Calculated properties

Compound	Symmetry	Case	experiment	Method	Remark	Result
Ba2In2O5	P4/mmm	-	Ba2In2O5 (Ima2): optical gap = 2.94 eV (at an unstated temperature, by diffuse reflectance spectroscopy, on a polycrystal)	LC-ωPBE+SOC	-	theoretical smallest direct gap 7.519 eV
trigonal Zn₂Hg₂S₃Se	P3m1	-	-	DFT (LDA)	doubtful: the gap is so narrow that the bands may be crossed or inverted	theoretical smallest direct gap 0.059 eV
tetragonal In₂CuPSe₂	I4̄m2	at 4 GPa	-	DFT-HSE06	-	theoretical smallest direct gap 1.030 eV
rhombohedral AlSc₂Y₂N₅	R3m	-	-	DFT-HSE06	-	theoretical smallest direct gap 2.037 eV
rhombohedral In₄CdP₄Se	R3m	-	-	RS-DDH+SOC	-	theoretical smallest direct gap 1.040 eV
monoclinic Si	C2/m	+2% strain applied along the [100] axis	unstrained Si (crystalline silicon, Fd-3m): smallest direct gap = 3.35 eV (E0' transition)	DFT-r2SCAN	-	theoretical smallest direct gap 0.791 eV
rhombohedral CdMgSeTe	R3m	at 2 GPa	-	DFT-PBEsol	-	theoretical smallest direct gap 1.008 eV
BaSr5SSe3Te2	Cm	-	-	DD-RSH-CAM	-	theoretical smallest direct gap 3.408 eV
trigonal ordered Mg₀.₅Hg₀.₅S	P3m1	-	-	GLLB-SC	-	theoretical smallest direct gap 1.856 eV
Mg4Zn2S4TeSe	Cm	+1.5% shear strain between [001] and [010]	-	DFT-HSE06	-	theoretical smallest direct gap 3.509 eV; energy relative to the unstrained cell 0.306 meV/atom; shear stress 0.274 GPa
rhombohedral ZnCdMgS₃	R3m	+2% strain applied along the [112̄0] axis	-	HSE12s	-	theoretical smallest direct gap 2.919 eV
CdI2-type GeI₂	-	(0001) biaxial strain, ε = +1.5%	unstrained GeI2 (P-3m1): band gap = 2.59 eV (optical measurement)	TASK	-	theoretical smallest direct gap 2.806 eV
trigonal ZrSi₂Ge₃	P3m1	-	-	HISS+SOC	-	theoretical smallest direct gap 0.359 eV
rhombohedral Ag₂TeI₆	R3̄	-	-	HSE06+D3(BJ)	-	theoretical smallest direct gap 2.161 eV; shear modulus (Hill average) 9.68 GPa; Young's modulus (Hill average) 25.24 GPa; elastic constant C11 39.70 GPa; elastic constant C12 16.91 GPa; elastic constant C13 13.62 GPa
orthorhombic Pb₄SrSe₂S₃	Immm	-	-	DFT-HSE06	-	theoretical smallest direct gap 1.427 eV
orthorhombic AlIn₃As₂Sb₂	Cmm2	+1% strain applied along the [010] axis	-	DFT-HSE06	-	theoretical smallest direct gap 0.474 eV; energy relative to the unstrained cell 0.717 meV/atom; uniaxial stress, positive in tension 0.761 GPa